Simulation summary

Compound  Space group  System  Functional  Remark  Result  experiment
orthorhombic As₂NbTa  Imm2  ε_biax = -2.4% in the (001) plane  vdW-DF2  -  energy difference ΔE with respect to the unstrained lattice 18.00 meV/atom; average in-plane stress (tensile positive) -6.454 GPa  -
tetragonal carbon dioxide  I4̄2d  -  DFT (r2SCAN)  -  GH 137.3 GPa; Young's modulus (Voigt–Reuss–Hill average) 320.2 GPa; C11 335.6 GPa; C12 -21.53 GPa; C13 132.5 GPa  CO2 (solid, Pa-3): Young's modulus 13.12 GPa (80 K)
trigonal AcFeH₆Li  P3m1  -0.5% uniaxial strain parallel to [0001]  DFT (r2SCAN)  -  volume 9.9 A^3/atom  -
tetragonal AlMg₈  I4/mmm  -  PET-OMat-S (machine-learned potential)  -  compression modulus 37 GPa  -
monoclinic O₈Ti₂VW  P2/m  -  CHGNet 0.3.0 (machine-learned potential)  -  volume 11.2 A^3/atom  -
monoclinic AuGaSTe  Cc  -  DFT (r2SCAN)  -  enthalpy of formation -0.39 eV per atom  -
hexagonal Co₃Cu  P6₃/mmc  -  SCAN+rVV10  doubtful: the average over energy may be far from the value at the Fermi level itself, and can even change the other way  average DOS within approximately ±0.2 eV of the Fermi level 0.635 states/eV per atom  -
orthorhombic CoHf₃NbRu₃  Amm2  -  MACE-MPA-0 (machine-learned potential)  -  GH 60.62 GPa; Young's modulus (Voigt–Reuss–Hill average) 163.6 GPa; Voigt-Reuss-Hill Poisson ratio ν_VRH 0.349; isotropic aggregate VP 4.571 km s⁻¹; transverse wave speed cT in a polycrystalline solid 2.201 km s⁻¹; Debye temperature ΘD from the average sound velocity 289.8 K  -
Ga2Au2Sn  P3m1  -  DFT (PBEsol)  -  enthalpy of formation -0.06 eV per atom  -
monoclinic C₅H₅Cl₃GaN  P2₁/c  -  rVV10  -  mass per unit volume 1.946 g/cm³; mean nearest-neighbour (NN) spacing 1.388 Å; a-axis length 6.324 Å; b-axis length 15.82 Å; unit-cell parameter c 9.695 Å; conventional-cell β 116.1 degrees  a = 6.343, b = 15.94 Å (single crystal, 123 K, single-crystal X-ray diffraction, on the paper's own axes)
orthorhombic Al₆NbW  Cmmm  -  OFR2  -  average DOS within approximately ±0.4 eV of the Fermi level 0.347 states/eV per atom  -
triclinic C₄H₈N₂O₂Se  P1̄  -  r2SCAN+D3(BJ)-ATM  doubtful: the cell may not be fully relaxed  harmonic mean of the directional hole effective masses 3.759 m_0  -
monoclinic gallium antimonide  P2/m  at the lattice parameters of GaBi  mBEEF  -  average DOS within approximately ±0.2 eV of the Fermi level 0.471 states/eV per atom; average vF 10.41 10⁵ m/s  -
monoclinic niobium diarsenide  C2/m  ε_biax = -1.2% in the (001) plane  PBE0  doubtful  computed band gap 0.58 eV  unstrained NbAs2 (C2/m): band gap 0 eV (a metal, no gap)
tetragonal BrCa₂IO₄Y₂  P4mm  -  hybrid DFT (HSE06)  -  volume 20.8 A^3/atom  -
orthorhombic AuK₃Sn₄  Pmmn  external pressure of 1 GPa  DFT (PBEsol)  -  volume 33.4 A^3/atom  -
monoclinic Pt₂S₅SeTi  Cm  -0.75% uniaxial strain parallel to [100]  HSE06+D3(BJ)  -  computed band gap 1.28 eV  -
ZrNbCu2Sn4  Cmm2  Cmm2 order  DFT (PBEsol)  -  average DOS within approximately ±0.4 eV of the Fermi level 0.335 states/eV per atom; frequency of the highest optical mode at Γ in the computed cell 224.4 cm⁻¹; ΔE vs. P4mm order -0.381 meV/atom  -
hexagonal Co₇Zr  P6̄m2  at the lattice parameters of TiCo₇  DFT (r2SCAN)  -  transverse wave speed cT in a polycrystalline solid 1.650 km s⁻¹; Debye temperature ΘD from the average sound velocity 250.7 K  -
rhombohedral BaGe₂Pt  R3̄m  -  hybrid DFT (HSE06)  -  average DOS within approximately ±0.2 eV of the Fermi level 0.279 states/eV per atom; average vF 8.001 10⁵ m/s  -
orthorhombic CaS₃Sn  Cmcm  -  hybrid DFT (HSE06)  -  enthalpy of formation -1.11 eV per atom  -
orthorhombic strontium trisulfide  Aea2  ε_biax = -1.2% in the (001) plane  GLLB-SC  -  computed minimum direct band gap 2.359 eV  -
tetragonal AgCu₅Mo₂Ti₂  P4mm  -  PET-OMat-S (machine-learned potential)  -  enthalpy of formation 0.08 eV per atom  -
monoclinic O₃PbRu  P2₁/m  external pressure of 8 GPa  HSE06+D3  -  computed band gap 0.80 eV  -